Simulation summary

| Crystal | Symmetry | System | Method | Remark | Enthalpy of formation [eV per atom] | experimental value |
|---|---|---|---|---|---|---|
| rhombohedral AlLuB2O6 | R-3, rhombohedral | - | r2SCAN | - | -3.2 | - |
| orthorhombic Zn4SeSTe2 | Ama2, orthorhombic | - | PBEsol+D3 | doubtful: it includes the strain energy of another functional's geometry | -0.4 | - |
| triclinic Si6H16O4P2 | P-1, triclinic | - | GAM | doubtful: it includes the strain energy of another functional's geometry | -0.5 | - |
| tetragonal Sn2NiPd | P4mm, tetragonal | - | SevenNet-l3i5 (machine-learned potential) | - | -0.2 | - |
| rhombohedral In2Hf2C | R-3m, rhombohedral | - | rMS-RPBEl | - | -0.6 | - |
| monoclinic Pt2NiFe9Mn3 | Cm, monoclinic | - | PBEsol | doubtful | 0.1 | - |
| BaCuIn | C2/m | - | PBEsol | - | -0.2 | - |
| hexagonal TiHfAsP | P63mc, hexagonal | - | HSE06 | - | -1.3 | - |
| monoclinic TaLi2O3 | C2/m, monoclinic | ordered C2/m structure | PBEsol | - | -2.4 | - |
| tetragonal Ta2RuCu | P4/mmm, tetragonal | - | PET-OMat-S (machine-learned potential) | - | -0.1 | - |
| ZrTi5Fe4Cu2 | I4/mmm | - | r2SCAN | - | -0.1 | - |
| monoclinic Ga2Te2S3 | C2/m, monoclinic | - | r2SCAN+D3(BJ) | - | -0.4 | - |
| monoclinic PbNi3Ca8 | Pm, monoclinic | - | PET-OMat-S (machine-learned potential) | - | -0.1 | - |
| orthorhombic AlAg2F5 | Immm, orthorhombic | - | PET-MAD-S 1.6 (machine-learned potential) | - | -2.6 | - |
| orthorhombic SnGeSSe | Pmmn, orthorhombic | - | MS0 | - | -0.2 | - |
| HfRuGe | P-62m | - | r2SCAN-L | doubtful: it includes the strain energy of another functional's geometry | -0.7 | - |
| rhombohedral InSbSeTe2 | R3m, rhombohedral | - | LDA | - | -0.2 | - |
| cubic CuPt6Cr | Fm-3m, cubic | - | r2SCAN | doubtful: it includes the strain energy of another functional's geometry | -0.2 | - |
| cubic SnCr3 | Pm-3n, cubic | - | PBEsol | - | 0.2 | - |
| tetragonal Ni2HfY | P4/mmm, tetragonal | - | PBEsol | - | -0.4 | - |
| 2H-TaS2 | P63/mmc | - | SevenNet-l3i5 (machine-learned potential) | doubtful: it includes the strain energy of another functional's geometry | -1.0 | formation enthalpy = -354 kJ/mol (powder, Kubaschewski's thermochemical tables) |
| tetragonal Ru5HfSi4 | P4/mmm, tetragonal | - | optB88-vdW | doubtful: it includes the strain energy of another functional's geometry | -0.5 | - |
| ZrTa3C3Si | R3m | - | HSE06 | doubtful: it includes the strain energy of another functional's geometry | -0.7 | - |
| Cs2PdF6 | Fm-3m | - | r2SCAN | - | -2.4 | - |
| orthorhombic Co5Ta | Cmmm, orthorhombic | ferromagnetic | r2SCAN | doubtful: it includes the strain energy of another functional's geometry | 0.0 | - |
| tetragonal Pt2Sc3Mg | P4/mmm, tetragonal | - | optB88-vdW | - | -0.9 | - |
| PtAg3 | P63/mmc | started as P63/mmc | PET-OMAD-S (machine-learned potential) | - | 0.2 | - |
| Sc2SbO2 | I4/mmm | - | r2SCAN | - | -2.8 | - |
| YAg4In | Cmmm | - | rMS-RPBEl | doubtful: it includes the strain energy of another functional's geometry | -0.2 | - |
| orthorhombic TiGe3 | Cmcm, orthorhombic | - | r2SCAN+SOC | - | -0.2 | - |
| orthorhombic Hf7SiC2N2 | Pmm2, orthorhombic | - | SCAN | doubtful: it includes the strain energy of another functional's geometry | -0.8 | - |
| tetragonal Nd2S2Te | I4/mmm, tetragonal | - | PET-OMat-S (machine-learned potential) | - | -1.6 | - |